Formula & Symmetry & Case & Method & Remark & Highest-frequency Γ mode without LO–TO splitting [cm-1] & lab value \\
\hline
Pb3CdTe4 & Pmmm & -2% biaxial strain in the (001) plane & GFN1-xTB (tight binding) & without LO-TO splitting & 156 & - \\
Au2AgIn & I4/mmm & - & PBEsol & without LO-TO splitting & 146 & - \\
La4Sc & R-3m & at 1.5 GPa & PBEsol & without LO-TO splitting & 155 & - \\
AgCdAlSe$_3$ & Cm, monoclinic & - & PET-OMat-S (machine-learned potential) & without LO-TO splitting & 366 & - \\
Ta$_4$InC$_2$P & P$\bar{6}$m2, hexagonal & - & MACE-MPA-0 (machine-learned potential) & without LO-TO splitting & 529 & - \\
ordered ScSe$_{0.5}$Te$_{0.5}$ & R$\bar{3}$m, rhombohedral & - & PBEsol & without LO-TO splitting & 257 & - \\
CsRbMg$_3$SiAs$_4$ & P2, monoclinic & +1.5% shear strain between [010] and [100] & PBEsol & without LO-TO splitting & 371 & - \\
LaVO$_4$ & I4$_1$/a, tetragonal & at 1.5 GPa & r2SCAN & without LO-TO splitting & 857 & LaVO4 (monoclinic monazite, P21/c) at ambient pressure: highest zone-centre phonon 874.1 cm⁻¹ (powder, 300 K, Raman spectroscopy) \\
Ti$_3$MoIr$_2$ & Cmmm, orthorhombic & - & PET-OMAD-S (machine-learned potential) & without LO-TO splitting & 275 & - \\
CsLuCdBr$_6$ & P312, trigonal & - & r2SCAN & without LO-TO splitting & 174 & - \\
CaMg$_2$Cu$_2$ & I4/mmm, tetragonal & - & MACE-MPA-0 (machine-learned potential) & without LO-TO splitting & 266 & - \\
ScCdAu$_4$ & F$\bar{4}$3m, cubic & - & HSE06 & without LO-TO splitting & 231 & - \\